Simulation summary

Task: estimate the DFT (PBE) result for the silver iodide Ag2I3 (R-3c, no. 167) (remark: without LO-TO splitting).
Answer: highest Γ-point phonon frequency 113 1/cm

Task: estimate the DFT (PBE) result for GeZnO2 (P-4m2, no. 115) (on the lattice of CdZnO2).
Answer: calculated energy gap 0.00 eV

Task: estimate the DFT-LDA result for GaB5As6 (Pmm2, no. 25) (-2% uniaxial strain along [001]) (remark: doubtful: the gap is so narrow that the bands may be crossed or inverted).
Answer: calculated minimum direct band gap 0.255 eV

Task: estimate the DFT (PBE) result for LiTaP3O10H (C2).
Answer: calculated minimum direct band gap 0.369 eV

Task: estimate the DFT (PBE) result for the ruthenium mercury carbide Ru3HgC (Pm-3m, no. 221).
Answer: near-E_F spin polarization -26.89 %, polycrystalline shear modulus in the Voigt-Reuss-Hill approximation 105.3 GPa, aggregate Young's modulus Y (VRH) 274.2 GPa, elastic constant C11 433.4 GPa, elastic constant C12 129.8 GPa and elastic constant C44 82.12 GPa

Task: estimate the PBE+SOC result for Sn3PbSe2Te2 (I4/mmm, no. 139) (+3% biaxial strain in the (001) plane).
Answer: energy difference ΔE with respect to the unstrained lattice 18.68 meV atom⁻¹ and avg. in-plane stress (+ = tension) 2.977 GPa

Experiment gives unstrained Ti4AlN3 (P63/mmc) a highest zone-centre phonon of 592 cm⁻¹ (300 K, Raman scattering).
Q: What does PET-MAD-S 1.6 (machine-learned potential) give for Ti4AlN3 MAX phase (+2% biaxial strain in the (0001) plane, other dimensions held) (remark: without LO-TO splitting)?
A: The highest Γ-point phonon frequency is 565 1/cm.

Q: What does AM05 give for In2Ga4ScAlSe12 (P1, no. 1)?
A: The electron effective mass is 0.18 m0.

Task: estimate the PET-OMat-S (machine-learned potential) result for thortveitite-type magnesium pyroarsenate (C2/m, no. 12) (+2% uniaxial strain along [100]).
Answer: energy difference ΔE with respect to the unstrained lattice 1.478 meV atom⁻¹ and stress along the uniaxial loading direction (positive for tension) 1.946 GPa

Q: What does DFT (r2SCAN) give for intermetallic Hf9Nb (P-6m2, no. 187) (at 10 GPa)?
A: The average DOS within approximately ±0.2 eV of the Fermi level is 0.828 states/eV per atom.

Task: estimate the optB88-vdW result for intermetallic TiIrCo2 (P4/mmm, no. 123) (+0.5% biaxial strain in the (110) plane).
Answer: average DOS within approximately ±0.2 eV of the Fermi level 1.122 states/eV per atom and ⟨v_F⟩ 2.986 10⁵ m/s

Q: What does DFT-LDA give for CdHg2Zn5Te8 (Pm)?
A: The crystal density is 6.584 g/cc, the mean nearest-neighbour distance is 2.634 Å, the lattice parameter a is 7.553 Å, the b-axis lattice constant is 4.344 Å, the lattice parameter c is 14.31 Å and the conventional unit cell angle β is 90.00 °.

As measured, unstrained La2Ni7 (P63/mmc) has a volume of 15.21 Å³/atom (diffraction).
Q: What does PET-MAD-S 1.6 (machine-learned potential) give for Gd2Co7-type La2Ni7 (-1% biaxial strain in the (0001) plane)?
A: The V/N is 14.4 Å³/atom.

Task: estimate the DFT-LDA result for ordered TaW0.25Mo0.75N2 (C2/m, no. 12) (+2.25% biaxial strain in the (010) plane).
Answer: average DOS within approximately ±0.4 eV of the Fermi level 0.429 states/eV per atom

Task: estimate the GLLB-SC result for tetragonal barium titanium oxide (remark: doubtful).
Answer: directionally averaged hole effective mass (harmonic mean) 1.533 m0

Task: estimate the DFT (PBE) result for the europium tin nitride EuSnN2 (P3m1, no. 156).
Answer: ⟨v_F⟩ 0.867 10⁵ m/s and max. atomic spin moment m_s 6.336 μB

Task: estimate the DFT-LDA result for SiGe5 (I-4m2, no. 119).
Answer: V/N 21.4 Å³/atom

Task: estimate the PBE+D3(BJ) result for ordered Ge0.5Si0.5O2 (Cmmm, no. 65) (-1% uniaxial strain along [001]).
Answer: energy difference ΔE with respect to the unstrained lattice 1.415 meV atom⁻¹ and stress along the uniaxial loading direction (positive for tension) -5.034 GPa

Task: estimate the DFT (PBEsol) result for the niobium titanium silicide NbTi3Si4 (Pmmm, no. 47) (+1.5% biaxial strain in the (001) plane).
Answer: maximum first-shell Nb–neighbour separation r_max 2.881 Å and strain perpendicular to the (001) plane -1.497 %

Q: What does DFT (PBE) give for InBPSb (R3m)?
A: The formation enthalpy is 0.12 eV per atom.

Q: What does GLLB-SC give for theta-aluminium oxide (C2/m, no. 12)?
A: The directionally averaged hole effective mass (harmonic mean) is 5.706 m0.

Q: What does PBE+D3(BJ) give for W3ReSe8 (P-6m2)?
A: The average DOS within approximately ±0.4 eV of the Fermi level is 0.246 states/eV per atom, the near-E_F spin polarization is 14.92 %, the polycrystalline shear modulus in the Voigt-Reuss-Hill approximation is 39.47 GPa, the aggregate Young's modulus Y (VRH) is 94.21 GPa, the elastic constant C11 is 151.8 GPa and the elastic constant C12 is 19.76 GPa.

Q: What does SevenNet-0 (machine-learned potential) give for intermetallic WCu (R-3m, no. 166) (-2.25% biaxial strain in the (0001) plane)?
A: The V/N is 14.2 Å³/atom.

Task: estimate the rev-vdW-DF2 result for the tungsten molybdenum silicide W2MoSi6 (C222, no. 21) (-0.5% biaxial strain in the (001) plane).
Answer: energy difference ΔE with respect to the unstrained lattice 0.921 meV atom⁻¹ and avg. in-plane stress (+ = tension) -2.100 GPa

Task: estimate the WC result for rocksalt yttrium monophosphide.
Answer: average DOS within approximately ±0.2 eV of the Fermi level 0.111 states/eV per atom, orientationally averaged unscreened plasma frequency 2.336 eV and orientation-averaged ρλ product 61.45 10⁻¹⁶ Ω m²

Q: What does GW (G0W0@PBE) give for TiPBr (P3m1, no. 156) (-1.5% biaxial strain in the (0001) plane, other dimensions held)?
A: The calculated energy gap is 1.46 eV.

Task: estimate the DFT (PBEsol) result for a sheet of GaTe.
Answer: electron affinity (EA) 3.82 eV

Q: What does rev-vdW-DF2 give for ruthenium(VIII) oxide (RuO4) (C2/c, no. 15) (+1.5% biaxial strain in the (100) plane, other dimensions held)?
A: The electron effective mass is 2.50 m0.

Q: What does DFT (PBEsol) give for ordered Sc0.5In0.5N (P4/mmm, no. 123)?
A: The elastic constant C33 is 310.9 GPa, the elastic constant C44 is 129.2 GPa, the VRH Poisson's ratio is 0.242, the longitudinal wave speed c_L in a polycrystal is 7.378 km s⁻¹, the isotropic aggregate V_S is 4.303 km s⁻¹ and the Debye temperature from elastic constants is 621.6 K.

Q: What does SCAN give for the lead niobium zirconium oxide Pb2NbZrO6 (P4/mmm, no. 123)?
A: The DOS at the Fermi level is 0.430 states/eV per atom.

Task: estimate the DFT (PBEsol) result for CSn2N4 (Pm, no. 6).
Answer: crystal density 5.762 g/cc, mean nearest-neighbour distance 1.763 Å, lattice parameter a 7.669 Å, b-axis lattice constant 3.231 Å, lattice parameter c 7.716 Å and conventional unit cell angle β 112.9 °

Task: estimate the DFT (r2SCAN) result for the tantalum tungsten oxide TaWO5 (Pmma, no. 51).
Answer: calculated energy gap 0.00 eV